How well do first-principles methods describe VF3·2H2O (P21/c)?

### Volume
| source | value | notes |
|---|---|---|
| r2SCAN+U+rVV10 | 9.02 Å³/atom | calculated |
| measured | 9.50 Å³/atom | 100 K, diffraction |